DFT results

At the DD-RSH-CAM level, Al2GeSe (space group I-42d) (+2% biaxial strain in the (001) plane) shows a computed min. direct gap of 1.897 eV.
According to GFN1-xTB (tight binding), anatase TiO2 has a computed min. direct gap of 1.776 eV. When it is measured, the smallest direct gap is 3.98 eV (anatase, experiment quoted from earlier work).
According to HSE12, monoclinic Ga3GeCN3 (space group Pm) has a computed min. direct gap of 3.645 eV.
At the PBE0-1/3 level, tetragonal MgInAlTe4 (space group I-4) shows a computed min. direct gap of 3.484 eV.
At the DD-RSH-CAM+SOC level, rhombohedral InAl4P4As (space group R3m) (+2% uniaxial strain along [1-100]) shows a computed min. direct gap of 2.681 eV.
At the GLLB-SC level, orthorhombic GaAl3P2As2 (space group Pmm2) (at 3 GPa) shows a computed min. direct gap of 2.405 eV.
At the M06-SX level, tetragonal Cs2SrZnI2Br4 (space group I4/mmm) shows a computed min. direct gap of 3.938 eV and a hole effective mass (harmonic mean over directions) of 1.066 mₑ.
According to HSE12s, tetragonal LiAg2SbS4 (space group I-4) has a computed min. direct gap of 2.172 eV.
At the HSE06+D3(BJ) level, α-Sb2Te3 (+2.4% shear strain between [11-20] and [0001]) shows a computed min. direct gap of 0.166 eV, a ΔE vs. the undeformed cell of 2.327 meV/atom and a τ of 0.894 GPa.
At the HSE06+D3(BJ) level, trigonal HfZrTiSe6 (space group P312) (at 1.5 GPa) shows a computed min. direct gap of 1.073 eV.
At the DD-PBE0 level, rhombohedral Sc3InS6 (space group R3) shows a computed min. direct gap of 2.712 eV.
At the rSCAN level, rhombohedral B4PBiSb2 (space group R3m) shows a computed min. direct gap of 0.362 eV.
At the HSE level, monoclinic Cu2CdSiO4 (space group C2/m) (on the lattice of Cu2ZnSiO4) shows a computed min. direct gap of 3.007 eV.
According to BEEF-vdW, trigonal InAlWO6 (space group P-31c) has a computed min. direct gap of 2.722 eV.
At the HSE level, rhombohedral SnPb3S3Se (space group R3m) shows a computed min. direct gap of 0.543 eV.
According to DD-RSH-CAM, orthorhombic RbTlGeCl5Br (space group Imm2) has a computed min. direct gap of 4.312 eV.
According to HSE, cubic TiAuIn (space group F-43m) (+3% biaxial strain in the (001) plane) has a computed min. direct gap of 0.851 eV.
At the r²SCAN+D3(BJ) level, trigonal In4Al2AsSb5 (space group P3m1) (+2% biaxial strain in the (0001) plane, other dimensions held) (remark: doubtful: the gap is so narrow that the bands may be crossed or inverted) shows a computed min. direct gap of 0.025 eV.
According to GGA-PBEsol, rhombohedral MgZnSe2 (space group R3m) (+1.5% biaxial strain in the (0001) plane) has a computed min. direct gap of 1.417 eV.
At the HSE level, rhombohedral K4CdP2 (space group R-3m) shows a computed min. direct gap of 1.588 eV.
At the HSE level, orthorhombic InGaB2N4 (space group Amm2) (+3.6% uniaxial strain along [010]) shows a computed min. direct gap of 3.069 eV.
At the MVS level, AgLiZnTe2 (space group P3m1) shows a computed min. direct gap of 1.925 eV.
At the HSE level, MgHgZn2Te4 (space group P-4m2) shows a computed min. direct gap of 1.590 eV.
According to GW (G0W0 from HSE06), Mg2SnGeS6 (space group R3) has a computed min. direct gap of 2.643 eV.